Task: estimate the HSE06 result for NaYSSe (R3m).
Answer: calculated largest energy gap near the Fermi level 2.873 eV and calculated ε(lowest unoccupied) − ε(highest occupied) 2.873 eV

Q: What does HISS give for Ge substituting for Bi (site 2 of 2) in SrBi2ZrO6 (R3) (1 in 8)?
A: The calculated largest energy gap near the Fermi level is 2.745 eV, the calculated ε(lowest unoccupied) − ε(highest occupied) is 2.745 eV, the net spin magnetisation per cell is 1 μ_B and the largest single-site spin moment (m_max) is 0.142 μ_B.

Q: What does HSE06 give for a substitutional bromine impurity at the chlorine site in a sheet of CdClI (1 out of 12)?
A: The calculated largest energy gap near the Fermi level is 3.900 eV and the calculated ε(lowest unoccupied) − ε(highest occupied) is 3.900 eV.

Q: What does HSE06 give for a neutral potassium monovacancy in KAuBr6 (P-1) (32-atom host supercell) (remark: doubtful: the run may have ended in a false, metastable or unconverged electronic or spin state)?
A: The calculated largest energy gap near the Fermi level is 1.532 eV, the calculated ε(lowest unoccupied) − ε(highest occupied) is 1.532 eV and the largest single-site spin moment (m_max) is 0.292 μ_B.

Task: estimate the HSE06 result for a substitutional phosphorus impurity at the oxygen site (site 1 of 4) in monoclinic AlNbO4 (C2/m) (1 out of 32).
Answer: calculated largest energy gap near the Fermi level 2.006 eV, calculated ε(lowest unoccupied) − ε(highest occupied) 2.006 eV, net spin magnetisation per cell 1 μ_B and largest single-site spin moment (m_max) 0.424 μ_B

Task: estimate the HSE06 result for TiSi4C5 (Imm2).
Answer: calculated largest energy gap near the Fermi level 2.064 eV and calculated ε(lowest unoccupied) − ε(highest occupied) 2.064 eV

Q: What does r²SCAN0 give for B4PAsSb2 (Pmm2)?
A: The calculated largest energy gap near the Fermi level is 1.664 eV and the calculated ε(lowest unoccupied) − ε(highest occupied) is 1.664 eV.

Task: estimate the r2SCAN result for a substitutional germanium impurity at the arsenic site (8-fold site) in CsMg4As3 (P4/mmm) (1 out of 12).
Answer: calculated largest energy gap near the Fermi level 1.504 eV and calculated ε(lowest unoccupied) − ε(highest occupied) 0.000 eV

Q: What does LC-ωPBE give for a substitutional zirconium impurity at the barium site (6-fold site) in Ba3V2O8 (R-3m) (16.7% Zr substitution) (remark: doubtful: the cells may differ in a second way, such as a distortion that only some of them made, so their differences needn't come from the stated change)?
A: The calculated largest energy gap near the Fermi level is 8.577 eV, the calculated ε(lowest unoccupied) − ε(highest occupied) is 8.577 eV and the largest single-site spin moment (m_max) is 1.554 μ_B.
Experiment gives undoped Ba3V2O8 (R-3m) a band gap of 3.57 eV (powder, UV-vis diffuse reflectance).

Q: What does HSE06 give for a substitutional arsenic impurity at the vanadium site in shcherbinaite (V2O5) (1 out of 8) (remark: doubtful: it relaxed to a cell whose proportions differ from the given one's by over 8%)?
A: The calculated largest energy gap near the Fermi level is 2.896 eV and the calculated ε(lowest unoccupied) − ε(highest occupied) is 2.896 eV.
In experiments on undoped V2O5 (Pmmn), the band gap is 2.23 eV.

Q: What does HSE06 give for a substitutional arsenic impurity at the titanium site in cubic SrTiO3 (1 out of 8) (remark: doubtful: the moment doesn't fit the electron count, so bands are partly filled on this k-mesh)?
A: The calculated largest energy gap near the Fermi level is 3.263 eV, the calculated ε(lowest unoccupied) − ε(highest occupied) is 0.000 eV, the net spin magnetisation per cell is 0.500 μ_B and the largest single-site spin moment (m_max) is 0.137 μ_B.
Experiment gives undoped SrTiO3 (perovskite, Pm-3m) a band gap of 3.25 eV (ellipsometry).

Q: What does PBEsol give for Au substituting for Zn in ilmenite-type ZnGeO3 (R-3) (1 in 8) (remark: doubtful)?
A: The calculated largest energy gap near the Fermi level is 0.904 eV.

Q: What does LDA give for a neutral nitrogen monovacancy (site 2 of 7) in Ga6AlN7 (Cm) (28-atom host supercell)?
A: The calculated largest energy gap near the Fermi level is 2.038 eV and the calculated ε(lowest unoccupied) − ε(highest occupied) is 0.000 eV.

Q: What does HSE06+D3(BJ) give for a neutral Hg vacancy (4-fold site) in Hg2TeBr3 (P21/c) (24-atom cell)?
A: The calculated largest energy gap near the Fermi level is 2.134 eV and the calculated ε(lowest unoccupied) − ε(highest occupied) is 2.134 eV.
Measurements on undoped Hg2TeBr3 (P21/c) find a band gap of 2.03 eV (optical absorption edge).

Task: estimate the HSE06 result for a neutral fluorine interstitial in K2IrF6 (P-3m1) (27-atom host supercell) (remark: doubtful).
Answer: calculated largest energy gap near the Fermi level 2.167 eV

Task: estimate the LDA result for a neutral chlorine interstitial in haydeeite (MgH6Cu3O6Cl2) (36-atom host supercell).
Answer: calculated largest energy gap near the Fermi level 1.895 eV and calculated ε(lowest unoccupied) − ε(highest occupied) 0.000 eV